Crystal & Symmetry & Case & Theory & Volume [Å³/atom] & expt. \\
\hline
C6H12 & P21/c & at 3 GPa & r2SCAN+D3(BJ) & 6.2 & C6H12 (P21/c) at ambient pressure: volume = 8.02 Å³/atom (110 K, diffraction) \\